DFT results

V₃Se₄Te₂ (space group P6̄m2) / HSEsol / calculated energy band gap 0.00 eV
KBaMo₆S₆ (space group P6̄) / optB88-vdW / calculated energy band gap 0.00 eV
CsCrTe₂ (space group R3m), -0.5% isotropic strain within the (0001) plane / PBEsol / calculated energy band gap 0.57 eV
Ba₂RuFeO₆ (space group Fm3̄m), +1.5% uniaxial deformation along [111], cell otherwise fixed / HSE06 / calculated energy band gap 1.36 eV
HfZr2Ru4Ge2Si2 (space group Immm) / r2SCAN / calculated energy band gap 0.00 eV
ZrTiTe4 (space group P2/m), +1.2% biaxial strain in the (100) plane / HSE06+D3(BJ) / calculated energy band gap 0.00 eV
Hf₃Zr₂VN₆ (space group P3m1) / AM05 / calculated energy band gap 0.00 eV
CoPt₂Zn (space group P4mm), lattice parameters set to CoNi₂Zn values / HSE06 / calculated energy band gap 0.00 eV
Al₆Se₅S (space group P3m1) / HSE06+D3 / calculated energy band gap 2.08 eV
Ba₂Ag₄Sn₃Pb (space group P4̄m2) / vdW-DF-cx / calculated energy band gap 0.00 eV
Ta₃Co₂Mo₄ (space group P3̄m1), lattice parameters set to Ta₃W₂Mo₄ values / HSE06 / calculated energy band gap 0.00 eV
VPt2 (space group I41/amd) / r2SCAN / calculated energy band gap 0.00 eV
CaAgF₄ (space group I4/mcm) / PBEsol / calculated energy band gap 0.00 eV
AsSe (arsenic monoselenide) (space group P2₁/c) / SCAN0 / calculated energy band gap 2.60 eV [observed: AsSe (amorphous): optical gap = 1.55 eV (298 K, photon energy where absorption coefficient is about 8 cm-1, optical transmission)]
Ga₂S₂Te (space group R3̄m), -3% isotropic strain within the (0001) plane / HSE06+D3(BJ) / calculated energy band gap 0.00 eV
Pb4CdTe5 (space group I4/mmm) / TM / calculated energy band gap 0.43 eV
LaInS₃ (space group Cmc2₁) / rev-vdW-DF2 / calculated energy band gap 1.59 eV
NbWMo2Rh2 (space group Imm2) / PBEsol / calculated energy band gap 0.00 eV
SnGeS₄ (space group P4̄2c), lattice parameters set to SnGeSe₄ values / r2SCAN0 / calculated energy band gap 3.17 eV
BiAlO₃ (space group Pcca) / HSE06 / calculated energy band gap 3.55 eV
Ga₂F₃ (space group C2/m), at p = 4 GPa / PBEsol / calculated energy band gap 1.81 eV
C₂₀H₂₀S₂ (space group P1̄), at p = 2 GPa / HSE06+D3 / calculated energy band gap 3.35 eV
ThFe₂Si₂ (space group I4/mmm) / optB86b-vdW / calculated energy band gap 0.00 eV
In₃Ga₅As₈ (space group R3m), at p = 2 GPa / r2SCAN / calculated energy band gap 0.34 eV
Ti₂CdBr₄ (space group C2/m) / HSE03 / calculated energy band gap 0.00 eV
In8As3Sb5 (space group C222), -2.4% uniaxial strain along [100] / PBEsol / calculated energy band gap 0.00 eV
BaSiP₂O₈ (space group C2/m), -2.4% isotropic strain within the (001) plane / HSE06 / calculated energy band gap 7.41 eV
Cu2ZnCdGa2S6 (space group P1), -2.4% biaxial strain in the (001) plane / LDA / calculated energy band gap 0.58 eV
YHBrI (space group P-3m1) / rev-vdW-DF2 / calculated energy band gap 3.03 eV
Tl₂WBr₆ (space group Fm3̄m), -1% isotropic strain within the (111) plane / LDA / calculated energy band gap 0.00 eV
C₆Al₂Cl₁₀N₂S₄ (space group P1̄), at p = 1.5 GPa / r2SCAN+D3(BJ) / calculated energy band gap 0.94 eV
InBr (indium(I) bromide) (space group Cmcm), under biaxial strain of -4.5% in the (010) plane, other dimensions fixed / PBEsol (remark: doubtful: the gap is so narrow that the bands may be crossed or inverted) / calculated energy band gap 0.05 eV [observed: InBr (Cmcm): band gap = 2.13 eV (an indirect exciton gap, at 2 K, by wavelength-modulated absorption, on a single crystal)]